Calculated properties

We ran r²SCAN+D3(BJ)-ATM on monoclinic Mg2CdZn3O6 (space group C2, No. 5) and found that its computed E_gap is 1.58 eV.
We ran PBEsol0 on tetragonal Al4SbAs2P (space group P-42m, No. 111) and found that its computed E_gap is 1.87 eV.
We ran HSE06@PBE on the (11-20) surface of ferroelectric lithium metaniobate (7.6-Å-thick slab) and found that its computed E_gap is 4.63 eV. When bulk LiNbO3 (R3c) is measured, the optical gap is 3.83 eV (optical absorption).
We ran PBE0@PBE on CuPt-ordered InP0.5As0.5 (space group R3m, No. 160) and found that its computed E_gap is 1.34 eV.
When Ti3GeO8 (space group Imm2) is calculated with DFT-PBE, the computed E_gap is 1.90 eV.
When the (010) surface of AgTlTe (space group Pnma) (9.9 Å film) is calculated with DFT (LDA) (remark: doubtful: the cells may differ in a second way, such as a distortion that only some of them made, so their differences needn't come from the stated change), the computed E_gap is 1.14 eV.
When the (010) surface of monoclinic GeSi2N4 (space group P21/m, No. 11) (7.4-Å-thick slab) is calculated with HSE06@PBE, the computed E_gap is 2.34 eV.
We ran DFT-HSE06 on rhombohedral MgZnSiGeO6 (space group R3, No. 146) and found that its computed E_gap is 5.30 eV.
When hexagonal dinickel phosphide is calculated with DFT-PBEsol, the computed E_gap is 0.00 eV. In the lab, it shows a band gap of 0 eV (metallic, no gap).
We ran DFT-PBEsol on the (010) surface of orthorhombic Hg2ZnTe3 (space group Imm2, No. 44) (6.9-Å-thick slab) and found that its computed E_gap is 0.97 eV.
When triclinic In3GaP3As (space group P1, No. 1) is calculated with PBE0@PBE, the computed E_gap is 1.83 eV.
We ran DFT-r2SCAN on TaVO5 (space group P21/m) and found that its computed E_gap is 2.07 eV.